GaAl3P2As2 (space group Fmm2, No. 42)
functional: HSE06@PBE
calculated E_gap: 1.93 eV

GaTe (gallium(II) telluride), two-dimensional structure
functional: HSE06@PBE
calculated E_gap: 2.02 eV

ScInAl2N4 (space group P2/m), +2% biaxial strain in the (001) plane
functional: GW (G0W0@PBE)
calculated E_gap: 2.47 eV

BiSnSbTe4, two-dimensional structure
functional: HSE06
calculated E_gap: 0.86 eV

KRuO4 (potassium tetraoxoruthenate(VII)) (space group I41/a, No. 88), +4.5% isotropic strain within the (110) plane
functional: PBE
calculated E_gap: 0.00 eV

Y2Mg3As4 (space group P-43m, No. 215)
functional: r²SCAN
calculated E_gap: 1.62 eV

cubic perovskite HgCsF3
functional: PBE
calculated E_gap: 0.65 eV

AlNa3P2 (space group C2/c, No. 15), -3% isotropic strain within the (001) plane
functional: HSE06@PBE
calculated E_gap: 2.27 eV

MoWS3Te (space group Imm2, No. 44), -0.75% isotropic strain within the (010) plane
functional: PBE+D3(BJ)
calculated E_gap: 0.16 eV

ordered MoSe1.5Te0.5 (space group P3m1, No. 156), -0.75% isotropic strain within the (0001) plane
functional: LDA
calculated E_gap: 0.56 eV
observed: MoSe1.5Te0.5 (alloy, P63/mmc): optical gap = 1.42 eV (1 layer, photoluminescence peak)

YScPb (space group I4/mmm)
functional: PBEsol
calculated E_gap: 0.00 eV

HfSi2O6 (space group C2), +1.6% biaxial strain in the (001) plane, other dimensions held
functional: HSE06@PBE
calculated E_gap: 6.66 eV

Ag5MnV (space group Cm, No. 8), +3.38% shear deformation between [010] and [001]
functional: PBEsol
remark: not the ground state
calculated E_gap: 0.00 eV

FeNiSi2 (space group Pmn21), -3% biaxial strain in the (001) plane
functional: PBE
remark: doubtful: the gap is so narrow that the bands may be crossed or inverted
calculated E_gap: 0.13 eV

MgZn4O5 (space group R3m), -0.75% biaxial strain in the (0001) plane
functional: LDA
calculated E_gap: 0.92 eV
observed: Zn0.8Mg0.2O (alloy, wurtzite, P63mc): optical gap = 3.75 eV (film, 300 K, nominal composition, Mg fraction 0.1725 by EDX, Tauc plot of absorption)

Cu5Ni (space group C2/m, No. 12), +2% (001) biaxial strain, out-of-plane dimension fixed
functional: TPSS
calculated E_gap: 0.00 eV